We ran rev-vdW-DF2 on beta-gallium(II) sulfide (remark: without LO-TO splitting) and found that its highest phonon wavenumber at q = 0 (without LO–TO splitting) is 354 cm^-1. In experiments on it, the highest zone-centre phonon is 359 cm⁻¹ (layered hexagonal, Raman spectroscopy).
We ran PET-OMat-S (machine-learned potential) on PdPtAuCu2 (No. 8) (external pressure of 10 GPa) and found that its volume is 13.8 A^3/atom.
When orthorhombic copper germanium selenide (under biaxial strain of +1% in the (010) plane, other dimensions fixed) is calculated with r²SCAN, the avg. NN distance rNN is 2.400 Å, the shortest bond length from Se to its first coordination sphere is 2.385 Å and the maximum first-shell bond length around selenium is 2.523 Å.
We ran PET-MAD-S 1.6 (machine-learned potential) on Y2NbVO8 (No. 119) and found that its S-wave velocity of the polycrystalline material is 3.270 km/s and its Debye temperature from elastic constants is 454.0 K.
We ran GGA-PBEsol on CdAu2Al (No. 123) (remark: without LO-TO splitting) and found that its highest phonon wavenumber at q = 0 (without LO–TO splitting) is 243 cm^-1.
We ran GGA-PBEsol on AlB2-type NbB2 (P6/mmm) (-0.8% biaxial strain in the (10-10) plane) and found that its DOS within ~0.2 eV of EF is 0.323 states/eV per atom, its average Fermi velocity is 8.485 10⁵ m/s, its elastic strain energy is 2.804 meV/atom and its average in-plane stress (σxx + σyy)/2 (tensile > 0) is -5.460 GPa.
We ran optB88-vdW on GaP (gallium(III) phosphide) (No. 194) (external pressure of 2 GPa) and found that its DOS within ~0.2 eV of EF is 0.396 states/eV per atom and its average Fermi velocity is 7.322 10⁵ m/s.
When HfPdAgSi2 (No. 119) is calculated with r²SCAN, the phonon resistivity ρph perpendicular to c at T = 300 K is 30.49 uOhm cm, the phonon resistivity ρph parallel to c at T = 300 K is 25.18 uOhm cm, the electron-phonon coupling parameter is 0.468 and the electronic mean free path ℓ at 300 K is 6.134 nm.
We ran GGA-PBEsol on SrCaZrPbO6 (No. 146) and found that its frequency of the lowest Γ-point optical mode (negative values denote imaginary frequencies) is 106.5 cm^-1, its mean clamped-ion dielectric constant is 5.065, its directionally averaged long-wavelength refractive index is 2.251 and its double refraction (ne − no) is -0.050.
We ran GGA-PBEsol on Y2CSe (No. 194) and found that its volume is 19.7 A^3/atom.
We ran HSE on Zr2VRe (No. 166) and found that its DOS within ~0.4 eV of EF is 0.437 states/eV per atom, its frequency of the highest optical mode at Γ in the computed cell is 232.1 cm^-1 and its maximum spin magnetic moment on a single atom is 2.675 Bohr magnetons.
When CrGa2 (No. 191) is calculated with r2SCAN+SOC, the magnetic moment is 1.12 μ_B/atom.
We ran r²SCAN on CuCdAlTe3 (No. 8) and found that its theoretical minimum vertical band gap is 0.953 eV.
We ran HSE on Sc2Al2AsS3 (No. 44) and found that its E_form is -1.15 eV per atom.
We ran LAK on Li2SiSe3 (Imm2) and found that its E_form is -0.95 eV per atom.
We ran PET-OMAD-S (machine-learned potential) on Cd2HfZn3 (No. 123) and found that its bulk modulus B is 84 GPa.
When GaIn4As3Bi2 (R3m) is calculated with r²SCAN, the density is 6.264 g/cc, the avg. NN distance rNN is 2.647 Å, the cell parameter a is 4.441 Å, the cell parameter along the c axis is 54.56 Å and the mean distance d_avg of the 4 nearest atoms from the Bi site is 2.816 Å.
We ran MS-PBEl on FeSi (Pm-3m) (remark: doubtful) and found that its DOS within ~0.2 eV of EF is 0.120 states/eV per atom.
When Ru5Al (P-6m2) is calculated with r2SCAN+rVV10, the DOS within ~0.2 eV of EF is 0.700 states/eV per atom.
We ran r²SCAN on LaZrSi3 (No. 194) (cell parameters taken from LaTaSi3) and found that its DOS within ~0.2 eV of EF is 0.226 states/eV per atom.
We ran r2SCAN+D3(BJ) on PtSeTe (P-3m1) and found that its DOS within ~0.2 eV of EF is 0.356 states/eV per atom.
When Ca2Rh3 (No. 71) is calculated with HSE12s, the magnetic moment is 0.38 μ_B/atom.
When YScV2O8 (I-4) (-1.5% biaxial strain in the (001) plane) is calculated with MS-PBEl, the volume is 11.3 A^3/atom.
We ran AM05 on AgLa2 (No. 123) and found that its theoretical E_gap is 0.00 eV.